DFT results

chromium orthoborate [C2/m] / PBE / largest site-resolved magnetic moment: 2.47 μ_B / saturation magnetic polarisation Js: 0.00 T / min(E_non-FM) − EFM: -221 meV per magnetic atom
B1 Co1 O5 Sr2 [P1] / r²SCAN+U / largest site-resolved magnetic moment: 2.94 μ_B
Cl3 Cu2 O4 Tc1 [C2] / r²SCAN / largest site-resolved magnetic moment: 0.55 μ_B / saturation magnetic polarisation Js: 0.00 T / min(E_non-FM) − EFM: -23 meV per magnetic atom
Ba1 Ni1 O5 Tm2 [Immm] / r²SCAN+U (remark: 4f moments left out) / largest site-resolved magnetic moment: 1.60 μ_B / saturation magnetic polarisation Js: 0.00 T / min(E_non-FM) − EFM: -60 meV per magnetic atom
Mn6Ir2N [I4/mmm] / r²SCAN (remark: the magnetic order is undecided) / largest site-resolved magnetic moment: 3.85 μ_B / saturation magnetic polarisation Js: 0.06 T / magnitude of the spin polarisation of the Fermi-level density of states: 31 % / min(E_non-FM) − EFM: -311.6 meV per magnetic atom
Mn5 O6 [C2] / r²SCAN+U (remark: the magnetic order is undecided) / largest site-resolved magnetic moment: 4.16 μ_B / saturation magnetic polarisation Js: 1.21 T / min(E_non-FM) − EFM: -29 meV per magnetic atom
Bi2 Mn2 Ni3 O12 [R-3] / r²SCAN / largest site-resolved magnetic moment: 2.51 μ_B / saturation magnetic polarisation Js: 0.24 T / min(E_non-FM) − EFM: -30 meV per magnetic atom
europous sulfate [P21/m] / r²SCAN+rVV10 / largest site-resolved magnetic moment: 6.78 μ_B / saturation magnetic polarisation Js: 1.08 T / min(E_non-FM) − EFM: 1 meV per magnetic atom
Co3 Cr1 Li4 O8 [R-3m] / r²SCAN+U / largest site-resolved magnetic moment: 2.37 μ_B / saturation magnetic polarisation Js: 0.00 T / min(E_non-FM) − EFM: -113 meV per magnetic atom
Mg1 Mn2 O2 P2 Sr2 [R-3m] / r²SCAN / largest site-resolved magnetic moment: 3.69 μ_B / saturation magnetic polarisation Js: 0.00 T / magnitude of the spin polarisation of the Fermi-level density of states: 0.0 % / min(E_non-FM) − EFM: -391 meV per magnetic atom
B2 Ca1 Co1 Ni2 [P6/mmm] / r²SCAN / largest site-resolved magnetic moment: 0.67 μ_B / magnitude of the spin polarisation of the Fermi-level density of states: 4 %
Co2Be [I4/mcm] / r²SCAN / largest site-resolved magnetic moment: 1.75 μ_B / saturation magnetic polarisation Js: 1.31 T / magnitude of the spin polarisation of the Fermi-level density of states: 56 %
orthorhombic CrN [Pmmn] / PBE / largest site-resolved magnetic moment: 2.05 μ_B / saturation magnetic polarisation Js: 0.00 T / magnitude of the spin polarisation of the Fermi-level density of states: 0.0 % / min(E_non-FM) − EFM: -288 meV per magnetic atom; vs experiment: CrN (phase not stated): ordered moment = 2.36 μB (for Cr, 4.2 K, low-temperature distorted phase, neutron diffraction)
Cr1 Cu1 F6 [R-3] / r²SCAN / largest site-resolved magnetic moment: 2.04 μ_B / saturation magnetic polarisation Js: 0.13 T / min(E_non-FM) − EFM: -89 meV per magnetic atom
Cr7 O12 [P312] / r²SCAN+U / largest site-resolved magnetic moment: 2.48 μ_B / saturation magnetic polarisation Js: 0.77 T / magnitude of the spin polarisation of the Fermi-level density of states: 100 % / min(E_non-FM) − EFM: -52 meV per magnetic atom
Na4 Ni1 O4 [Cmcm] / r²SCAN / largest site-resolved magnetic moment: 2.03 μ_B / saturation magnetic polarisation Js: 0.00 T / min(E_non-FM) − EFM: -18 meV per magnetic atom
iron(III) oxyhydroxide [P31m] / r²SCAN+U / largest site-resolved magnetic moment: 3.94 μ_B / saturation magnetic polarisation Js: 0.58 T / min(E_non-FM) − EFM: -200 meV per magnetic atom; vs experiment: FeO(OH) (goethite, Pnma): ordered moment = 3.8 μB (for Fe), saturation magnetisation = 0.0025 T (weak parasitic ferromagnetism, approximate)
potassium hexafluoroplatinate(V) [R-3] / r²SCAN (remark: the magnetic order is undecided) / largest site-resolved magnetic moment: 0.36 μ_B / saturation magnetic polarisation Js: 0.10 T / magnitude of the spin polarisation of the Fermi-level density of states: 100 % / min(E_non-FM) − EFM: 2 meV per magnetic atom
F6 Na2 W1 [I4/mmm] / r²SCAN (remark: the magnetic order is undecided) / largest site-resolved magnetic moment: 0.87 μ_B / saturation magnetic polarisation Js: 0.00 T / min(E_non-FM) − EFM: -0.6 meV per magnetic atom
O5 Rb1 V2 [Cc] / r²SCAN+U / largest site-resolved magnetic moment: 0.66 μ_B / saturation magnetic polarisation Js: 0.00 T / min(E_non-FM) − EFM: -3 meV per magnetic atom
Mg1 O2 V1 [R-3m] / r²SCAN+U / largest site-resolved magnetic moment: 2.18 μ_B / saturation magnetic polarisation Js: 0.00 T / min(E_non-FM) − EFM: -256 meV per magnetic atom
hexagonal BaFeO3 / r²SCAN+U / largest site-resolved magnetic moment: 3.80 μ_B / saturation magnetic polarisation Js: 0.00 T / magnitude of the spin polarisation of the Fermi-level density of states: 0.0 % / min(E_non-FM) − EFM: -7 meV per magnetic atom; vs experiment: BaFeO3 (cubic perovskite, Pm-3m): saturation moment per atom = 0.7 μB (powder, in a saturating field, magnetisation)
Br4 Mn1 W1 [C2] / r²SCAN+U+rVV10 / largest site-resolved magnetic moment: 4.48 μ_B / saturation magnetic polarisation Js: 0.00 T / min(E_non-FM) − EFM: -290 meV per magnetic atom
Na1 O5 P1 Re1 [C2/c] / r²SCAN / largest site-resolved magnetic moment: 1.12 μ_B / saturation magnetic polarisation Js: 0.00 T / min(E_non-FM) − EFM: -290 meV per magnetic atom